DFT results

* FeB-type TiSi (Pnma), interstitial O: r²SCAN E_bind (single O interstitial) 1.39 eV, excess volume of the cell with one added O atom over the pristine cell 10.3 Å³, O-induced change in net cell magnetic moment (one atom added) 0.00 Bohr magnetons
* CuAu-I In₀.₅Al₀.₅As: r²SCAN high-frequency dielectric constant ε_∞ (r2SCAN) 9.89
* monoclinic Y₂Ta₃Ge₄ (#14), (001) face: r²SCAN electron work function 3.42 eV
* monoclinic Mn₈CoNi₉Al₁₈ (#12), (101̄) face: r²SCAN surface energy 1.92 J m⁻²
* Gd2Co7-type La₂Ni₇, H interstitial defect: r²SCAN E_bind (single H interstitial) 0.33 eV, excess volume of the cell with one added H atom over the pristine cell 3.9 Å³, H-induced change in net cell magnetic moment (one atom added) -0.41 Bohr magnetons
* rhombohedral Rh₃TlSnS₂ (#166): HSE calculated energy band gap 0.37 eV
* monoclinic TeSe₅ (#5): r2SCAN+rVV10 modulus of elasticity in shear 12 GPa, Young's modulus 31 GPa
* hexagonal Y₆FeSb₂ (#189): r²SCAN modulus of elasticity in shear 32 GPa, Young's modulus 81 GPa
* monoclinic ordered KTe₀.₅S₁.₅ (#14): r2SCAN+rVV10 atomic volume 30.8 Å³ per atom; vs lab value: volume = 31.75 Å³/atom (293 K, diffraction)
* monoclinic hafnium oxide: derived from HSE06, and from the study of self-trapping (r2SCAN, with the carrier's self-interaction removed), with any spin-orbit correction calculated energy gap, corrected for any spin-orbit coupling, minus the depth of the self-trapped hole (STH) state measured from the VBM 4.38 eV
* monoclinic YAlSe₃ (#6): r²SCAN incompressibility 31 GPa
* spinel Y₂CdSe₄: r²SCAN atomic volume 28.9 Å³ per atom
* orthorhombic calcium scandate (CaSc₂O₄) (#62): r2SCAN for the defects, against the other code's G0W0 band edges p-type limit of E_F − E_V(G0W0) 1.12 eV, n-type dopability limit E_C − E_F (E_C from one-shot GW) 0.37 eV
* AgCd2InSe4 (I-42m), neutral Cd vacancy: r2SCAN+rVV10 total magnetic moment difference (cell with one vacancy minus perfect cell) 0.00 Bohr magnetons
* orthorhombic SrYCuTe₃ (#63): HSE atomic volume 29.9 Å³ per atom
* β-bismuth arsenate: PBE0 atomic volume 12.6 Å³ per atom; vs lab value: volume = 12.58 Å³/atom (diffraction)
* NaReO4 (I41/a): r2SCAN+rVV10 self-trapping energy of the electron polaron 0.65 eV, self-trapped electron level depth 1.65 eV, depth of the self-trapped electron level on Re 1.65 eV
* hexagonal Tc₃Fe₂Si₃ (#193), (112̄0) face: r²SCAN surface energy 2.59 J m⁻²
* hexagonal PbY₄N₃ (#194), neutral missing N atom, nitrogen chemical potential at its upper limit: r²SCAN formation energy 4.68 eV
* monoclinic MgTeO₄ (#14): G0W0 from r2SCAN (with r2SCAN's spin-orbit coupling added) calculated E_g^dir (G0W0+SOC) 4.11 eV, calculated difference between the direct and fundamental band gaps (G0W0+SOC) 0.00 eV
* trigonal LaInTeO₆ (#163): r²SCAN total magnetic moment per atom 0.00 Bohr magnetons per atom
* monoclinic Ag₃Sn₄Se₈ (#12): r²SCAN total magnetic moment per atom 0.00 Bohr magnetons per atom
* Gd3Y13O24 (P1): r²SCAN mass per unit volume 5.54 g/cm³, energy above the lowest-energy combination of other phases 1 meV per atom, cohesive energy E_c 7.19 eV/atom
* orthorhombic copper(II) chromate (CuCrO₄) (#63), (010) face: r²SCAN surface energy 0.28 J m⁻²
* rhombohedral Co₂Cu₃ (#166): r²SCAN heat of formation 0.10 eV/atom
* orthorhombic SnGe₂O₆ (#72): HSE calculated minimum vertical gap between the valence and conduction bands 4.67 eV
* rhombohedral Ba₃Sc₄O₉ (#166), site: Ba2: an estimate of Ce³⁺'s light (PBEsol ΔSCF and a learned potential's force constants, scaled to measurement) predicted energy of the 5d–4f luminescence of Ce³⁺ 2.47 eV
* tetragonal Ba₃Fe₂O₆ (#139): HSE calculated energy band gap 2.99 eV
* Zr3Cu4Si2 (P-62m), (11-21) surface: r²SCAN (remark: on the Cu side of (11−21), with the saddle 0.41 eV below the gas) kinetic barrier to dissociative adsorption of H₂ gas with the r2SCAN meta-GGA 0 eV
* NaBaNdWO6 (F-43m), (100) surface: r²SCAN surface energy 0.90 J m⁻²
* trigonal BaSn₃O₄ (#147): HSE calculated energy band gap 2.66 eV
* triclinic Hf₇N₈ (#2), (212) face: r²SCAN electron work function 2.19 eV